First-principles data

According to PBE, a two-dimensional structure of Ga₂TeSe [R3m] (2 ML) has a calculated direct band gap of 0.945 eV. Experiment gives GaTe0.5Se0.5 (alloy, monoclinic, C2/m) a band gap of 1.8 eV (nanostructure, photoluminescence).

According to r²SCAN, Ca_Mg (q = 0) in CaMgHf₂P₄ [P4/mmm] (calculated in a cell of 64 atoms) (remark: doubtful) has a density of electronic states g(E) within roughly 0.4 eV on either side of the Fermi level of 0.233 states/eV per atom.